Simulation summary

WSSe in P3̄m1, 2D sheet, 1-layer slab
functional: HSE06@PBE
computed band gap: 2.37 eV
measured: WSSe (P3m1): optical gap = 1.84 eV (film, 1 layer, photoluminescence band centre)

AlGa₂N₃ in I4̄m2
functional: PBE0
computed band gap: 4.49 eV
measured: AlGa2N3 (alloy, P63mc): band gap = 4.09 eV (film, photoluminescence peak)

SiGeC₂ in P4̄m2
functional: HSE06@PBE
computed band gap: 2.34 eV

Pt₃HfS₃Te₂Se₃, 2D sheet
functional: WC
computed band gap: 0.22 eV